compound, symmetry, case, functional, remark, result, experimental value
tetragonal SrPtGe3, I4mm, -, PET-OMat-S (machine-learned potential), -, volume 21.1 Å³/atom, -
trigonal W2Ge, P-3m1, -, DFT-LDA, -, density of states within about 0.2 eV of the Fermi level 0.550 states/eV per atom; mean Fermi velocity 5.707 10⁵ m/s, -
orthorhombic CaAg2, Imma, +3% (010) biaxial strain, r2SCAN meta-GGA, without LO-TO splitting, top optical phonon 196 cm-1, -
Al2S2Se, I41md, -, optB88-vdW, -, energy of formation -1.21 eV/atom, -
tetragonal Ag2In2SnSb, P-4m2, -, rVV10, -, volume 26.8 Å³/atom, -
LiCdBO3, P-1, -, DFT (PBEsol), -, static permittivity 8.1, -
Cu2CdVS2Se2, Fmm2, on the lattice of Cu2CdSnS2Se2, r2SCAN meta-GGA, without LO-TO splitting, top optical phonon 356 cm-1, -
orthorhombic Rb2TeS2, Cmc21, -, DFT (PBEsol), -, volume 30.7 Å³/atom, -
LuGaCO, R-3m, -, DD-RSH-CAM, -, theoretical band gap 1.79 eV, -
half-Heusler lithium zinc arsenide, F-43m, pressurized to 4.5 GPa, GLLB-SC, -, theoretical band gap 1.65 eV, LiZnAs (F-43m) at ambient pressure: band gap = 1.5 eV (direct)
orthorhombic BaZnAuGa2, Imm2, -, PET-OMat-S (machine-learned potential), -, shear modulus (Hill average) 20.13 GPa; Young's modulus (Hill average) 53.38 GPa; Poisson's ratio (Hill average) 0.326; longitudinal speed of sound in a polycrystal 3.182 km/s; transverse speed of sound in a polycrystal 1.618 km/s; elastic Debye temperature 189.1 K, -
K2NiF4-type C2S, -, +2% (100) biaxial strain, optB86b-vdW, -, "energy relative to the unstrained cell 7.828 meV/atom; mean in-plane stress, positive in tension 6.003 GPa", -
orthorhombic CaPbHf2O6, Imm2, -, B1WC, -, theoretical band gap 4.45 eV, -
Hf2Ta3N4, P-3m1, on the lattice of Hf2Zr3N4, DFT-LDA, -, density of states within about 0.2 eV of the Fermi level 0.377 states/eV per atom, -
Ag5InF8, I-4, -, r2SCAN meta-GGA, -, volume 13.2 Å³/atom, -
rhombohedral Rb3NbSeTe3, R3m, "+2.4% equibiaxial strain in (0001), other strain components zero", GW (G₀W₀@r2SCAN), -, theoretical smallest direct gap 2.746 eV, -
VWNbC3, Imm2, -, PET-OMat-S (machine-learned potential), -, lowest optical phonon at the zone centre (negative if imaginary) 60.10 cm⁻¹, -
Ba2CoAuN, P4/mmm, at 1.5 GPa, SOGGA, -, density of states within about 0.2 eV of the Fermi level 0.436 states/eV per atom, -
orthorhombic disodium oxide (Na2O), Pnma, -, DFT-LDA, doubtful: it includes the strain energy of another functional's geometry, energy of formation -1.39 eV/atom, Na2O (Fm-3m): formation enthalpy = -414.22 kJ/mol (298.15 K)
In3P2Sb, I-4m2, at 1 GPa, r2SCAN meta-GGA, -, lattice constant a 4.307 Å; lattice constant c 18.23 Å; density 5.185 g/cm³; mean distance to the nearest neighbour 2.607 Å; shortest distance from In to its first shell of neighbours 2.574 Å; longest distance from In to its first shell of neighbours 2.764 Å, -
cubic copper(I) oxide (Cu2O), Pn-3m, -, r2SCAN+rVV10, -, volume 12.6 Å³/atom, volume = 12.97 Å³/atom (diffraction)
orthorhombic Ga4NP2As, Pmm2, using the Ga4NP2Sb cell parameters, DFT (PBEsol), -, lowest optical phonon at the zone centre (negative if imaginary) 69.74 cm⁻¹, -
tetragonal BeCN2, I-42d, -, DFT (PBEsol), -, volume 9.3 Å³/atom, -
cubic Sr2SiGeO6, Fm-3m, -, DFT-LDA, doubtful: it includes the strain energy of another functional's geometry, energy of formation -2.96 eV/atom, -